DFT results

| Compound | Symmetry | Case | Method | Remark | Result | experimental value |
|---|---|---|---|---|---|---|
| zincblende ZnSe | - | Cl–vacancy pair moving on the Se sublattice, 1+ charge state | HSE06 | this method missed its lab check | E<sub>mig</sub> for diffusion in three dimensions 2.29 eV | - |
| soda niter (NaNO<sub>3</sub>) | - | (10-11) surface, outermost layer a half layer of NaO<sub>2</sub>, subsurface NO | r2SCAN | - | occupied surface-state energy referenced to the valence band top 0.23 eV; tensile surface stress τ averaged over in-plane directions 0.0 N/m | - |
| Heusler SnMnRh<sub>2</sub> (111) | Fm-3m | outermost layer a half layer of Mn, subsurface Rh | r2SCAN | - | WF 3.96 eV | - |
| Cu3V2O8 | P21/c | - | r2SCAN | - | V/N 11.5 Å³ per atom | volume = 11.40 Å³/atom (diffraction) |